Calculated properties

- LiHgP [F-43m], (111) biaxial strain, ε = +1%: PET-MAD-S 1.6+D3(BJ) (machine-learned potential) strain-induced change in total energy 1.473 meV/atom, half-trace of the in-plane stress tensor (compression negative) 1.246 GPa
- anti-CdI2-type argentous oxide, (0001) biaxial strain, ε = +1.5%: r2SCAN out-of-plane strain normal to (0001) -1.844 %
- YLuTa2O8 [P2], at 3 gigapascals: PBEsol longest O–X distance (X = first-shell neighbor) 1.976 Å, volumetric change -1.914 %
- europium(II) oxide [R3m]: PBEsol (remark: not the ground state) mean atomic volume 20 A^3/atom [expt.: EuO (Fm-3m): volume 17.01 Å³/atom (diffraction)]
- FeCo3PdNi3 [P-4m2]: SevenNet-0 (machine-learned potential) (remark: without LO-TO splitting) highest optical phonon frequency at Γ 253 1/cm
- NaAg3Li4S4 [P-43m]: PBE second-order elastic constant C44 14.99 GPa, Poisson's ratio (Hill) 0.338, longitudinal acoustic velocity (polycrystalline average) 4.285 km/s, transverse acoustic velocity vT in polycrystalline form 2.118 km/s, Debye temperature from elastic constants 267.8 K
- In2GaSb3 [P3m1]: PBEsol+D3(BJ) (remark: doubtful) density of states within about 0.2 eV of the Fermi energy 0.024 states/eV per atom
- ordered Ga0.5Sc0.5N [P3m1]: r²SCAN+rVV10 theoretical energy gap 1.3 eV